Simulation summary

1. Cd3HgZn2S6 (P3m1), P substituting for S (site 5 of 6), 1 in 18: WC (remark: doubtful: it includes the strain energy of another functional's geometry) substitution energy E_sub 2.1 eV
2. TaNb2C2 (R-3m, rhombohedral), (11-20) surface, film 9.4 angstroms in thickness: r2SCAN+SOC γ_surf 3.3 J/m^2
3. Mo3W5Cr (Imm2): HISS calculated energy band gap 0.0 eV
4. NaTl2CrCl6 (P-3m1), (10-10) surface, 17.9 Å film: PBEsol net spin moment 0.3 μ_B/atom
5. CdSnS2 (P6_3mc, hexagonal): r2SCAN+SOC (remark: doubtful: it includes the strain energy of another functional's geometry) formation energy per atom -0.5 eV per atom
6. ScTiO (P4/nmm), neutral O vacancy, 24-atom cell, from the pure elements: r²SCAN E_f 6.5 eV
7. MgLa2Ni3Sb4 (P-4m2, tetragonal), neutral lanthanum vacancy (V(La)), 30 atoms per supercell, pure elements as reference: MS-B86bl (remark: doubtful: it includes the strain energy of another functional's geometry) E_f 3.4 eV
8. Ti4Mn4VFe3Al4 (P-43m, cubic): MACE-MPA-0 (machine-learned potential) elastic-constant Debye temperature T_D 538.8 K
9. Sc6MoAs2 (P-62m, hexagonal), lutetium-on-scandium substitution (Lu(Sc)) (12-fold site), 1 out of 18: HSE06 substitution energy E_sub 0.5 eV
10. Cd4HgO5 (C2/m), (100) surface, 14.4 Å film: r²SCAN E_vac − E_VBM 4.7 eV
11. magnesium orthovanadate (Mg3V2O8) (Cmce, orthorhombic), platinum-on-magnesium substitution (Pt(Mg)) (site 1 of 2), 1 out of 6: HISS calculated energy gap between occupied and unoccupied states 2.207 eV
12. MoRh3Al2 (P4/mmm, tetragonal), iron-on-rhodium substitution (Fe(Rh)) (13-fold site), 1 out of 12: r²SCAN length of lattice vector a 2.871 angstrom, c-axis lattice parameter 9.837 angstrom, average of the 13 shortest interatomic distances from the doping site 2.698 angstrom, relative change in volume per atom -0.815 %
13. HfInSe2 (R3m), (11-20) surface, 7.2 Å film: LDA γ_surf 0.8 J/m^2
14. LaIrGe2Si (I4mm, tetragonal), (1 0 0) surface, film 6.6 angstroms in thickness: r²SCAN (remark: doubtful) near-Fermi-level density of states (DOS, window half-width ≈ 0.2 eV) 0.382 states/eV per atom
15. Zr4Ni7Ge6 (Im-3m, cubic), neutral zirconium vacancy (V(Zr)), 34-site supercell: optB86b-vdW near-Fermi-level density of states (DOS, window half-width ≈ 0.4 eV) 0.704 states/eV per atom
16. FeCoPt (I4mm), (100) surface, 4.0 Å film: HSE06 near-Fermi-level density of states (DOS, window half-width ≈ 0.2 eV) 0.285 states/eV per atom, near-E_F spin polarization -7.11 %, maximum atom-resolved spin moment 3.420 Bohr magnetons
17. Zr6PdIn (Pm-3, cubic), cadmium-on-indium substitution (Cd(In)), 1 out of 4: r²SCAN substitution energy E_sub 0.8 eV
18. RbCr5S8 (C2/m, monoclinic): PBEsol V/N 18 Å³/atom; vs experiment: volume = 18.40 Å³/atom (diffraction)
19. HZn2BO4 (P2_1, monoclinic), copper-on-zinc substitution (Cu(Zn)) (site 2 of 2), 1 out of 8: PBEsol net spin magnetization integrated over the cell 1 Bohr magnetons, maximum atom-resolved spin moment 0.605 Bohr magnetons
20. CaSc2SiN4 (Cmcm, orthorhombic), neutral scandium vacancy (V(Sc)), 48 atoms per supercell, pure elements as reference: HSE06 (remark: doubtful: it includes the strain energy of another functional's geometry) E_f 11.0 eV
21. K2TlBr3 (Immm, orthorhombic), (0 0 1) surface, film 13.9 angstroms in thickness: r²SCAN E_vac − E_VBM 5.2 eV
22. Ca2ZnN2 (I4/mmm, tetragonal), gallium-on-zinc substitution (Ga(Zn)), 1 out of 5: MACE-MPA-0 (machine-learned potential) substitution energy E_sub 0.0 eV
23. Ta2Co2Al (P4/mbm, tetragonal): AM05 near-Fermi-level density of states (DOS, window half-width ≈ 0.2 eV) 0.617 states/eV per atom
24. ZnMoF6 (R-3, rhombohedral), (11-20) surface, film 10.4 angstroms in thickness: r2SCAN+rVV10 maximum atom-resolved spin moment 1.264 Bohr magnetons
25. Mg3Zn3S2Te4 (Cm, monoclinic): r²SCAN calculated maximum gap around the Fermi energy 1.837 eV, calculated energy gap between occupied and unoccupied states 1.837 eV
26. wurtzite InAs (P63mc), Se substituting for In, 1 in 18: HISS calculated maximum gap around the Fermi energy 0.674 eV, maximum atom-resolved spin moment 0.037 Bohr magnetons; vs experiment: InAs (wurtzite, P63mc): band gap = 0.44 eV (nanostructure, 300 K, polarized photocurrent spectroscopy)
27. Ba5Sr5Mg2 (C2/m), Sc substituting for Sr (13-fold site), 1 in 15: WC (remark: doubtful: it includes the strain energy of another functional's geometry) substitution energy E_sub 0.7 eV
28. Na2ZrSe3 (C2/m), (010) surface, 6.0 Å film: r²SCAN electron affinity 4.6 eV
29. delafossite silver indium oxide, rhenium-on-silver substitution (Re(Ag)), 1 out of 7: HISS (remark: doubtful: differences from other cells or methods may come from unequal k-meshes, smearings or other settings) maximum atom-resolved spin moment 2.375 Bohr magnetons
30. PdCl2, neutral Pd-on-Cl antisite in a sheet, 36-atom cell, Pd-rich: r2SCAN+rVV10 (remark: doubtful: it includes the strain energy of another functional's geometry) E_f 2.6 eV
31. CrB-type HfAl, (1 1 0) surface, film 9.3 angstroms in thickness: PBEsol near-Fermi-level density of states (DOS, window half-width ≈ 0.2 eV) 0.950 states/eV per atom
32. TiNbCAs (P-6m2, hexagonal), (11-20) surface, film 8.1 angstroms in thickness: PBEsol vacuum work function 4.1 eV